Computed values

Within DFT-LDA, Mg4SiGeO8 (space group F-43m, #216) (remark: doubtful: it includes the strain energy of another functional's geometry) is found to have an energy of formation of -2.9 eV/atom.

Pt2Co4AlGa5 (space group I4/mmm, #139) was studied in r2SCAN meta-GGA, where its density equals 11.03 g/cm³, its mean distance to the nearest neighbour equals 2.511 Å, its lattice constant a equals 3.928 Å, its lattice constant c equals 19.55 Å and its mean distance from the Pt site to its 14 nearest neighbours equals 2.836 Å.

K2SnSeTe (space group P21/m, #11) was studied in PET-OMat-S+D3(BJ) (machine-learned potential), where its energy of formation equals -0.8 eV/atom.

NiGeO3 (space group R-3, #148) was studied in HSEsol, where its volume equals 9 Å³/atom.

Within optB86b-vdW, Ca2O2Br3 (space group C2/m) is found to have a density of states within about 0.4 eV of the Fermi level of 0.457 states/eV per atom.

alpha-titanium (+0.5% uniaxial strain along [11-20]) was studied in GFN1-xTB (tight binding), where its volume equals 18 Å³/atom. Experiment gives unstrained Ti (P63/mmc) a volume of 17.64 Å³/atom (diffraction).

TaNbWMo (space group P4mm, #99) was studied in LDA+SOC, where its density of states within about 0.2 eV of the Fermi level equals 0.601 states/eV per atom and its mean Fermi velocity equals 7.130 10⁵ m/s.

Within DFT (PBEsol), Bi2O2S (space group P-3m1) (+2% biaxial strain in the (0001) plane) is found to have a volume of 19 Å³/atom.

CdCu4 (space group I4/m, #87) was studied in DFT (PBEsol), where its bulk modulus equals 139 GPa.

Within PBE0@PBE, RbLaSe2 (space group R-3m, #166) is found to have a calculated smallest direct gap of 4.150 eV.

BeAg2SnTe4 (space group I-42m, #121) was studied in PET-OMat-S (machine-learned potential), where its lowest optical phonon at the zone centre (negative if imaginary) equals 42.86 cm⁻¹, its mean lattice thermal conductivity at 300 K equals 2.099 W/(m K), its lattice thermal conductivity across the c axis at 300 K equals 2.239 W/(m K), its lattice thermal conductivity along the c axis at 300 K equals 1.818 W/(m K) and its mean lattice thermal conductivity at 300 K with a single isotope of each element equals 2.115 W/(m K).

BaB2HfO6 (space group R-3, #148) was studied in r2SCAN meta-GGA, where its mean electron mass equals 1.19 m_e.

Within r2SCAN meta-GGA, BiNbO4 (space group P2/c) is found to have a lattice constant a of 5.259 Å, a lattice constant b of 5.639 Å, a lattice constant c of 5.379 Å, a density of 7.662 g/cm³, a mean distance to the nearest neighbour of 1.995 Å and a β of the conventional cell of 96.10 °. Measurements on BiNbO4 (phase not stated) find a density of 7.297 g/cm³ (from XRD lattice parameters).

Within HSE06 hybrid DFT, CaN2 (space group I4/mmm) (on the lattice of SrN2) is found to have a calculated band gap of 0.0 eV.

Within DFT (PBEsol), otavite (CdCO3) (space group R-3c) (at 3 GPa) (remark: without LO-TO splitting) is found to have a top optical phonon of 1408 cm-1. When CdCO3 (R-3c) at ambient pressure is measured, the highest zone-centre phonon is 1393 cm⁻¹ (powder, Raman at ambient conditions).

BaLu2S4 (space group Fd-3m, #227) was studied in DFT (PBEsol), where its calculated smallest direct gap equals 2.536 eV.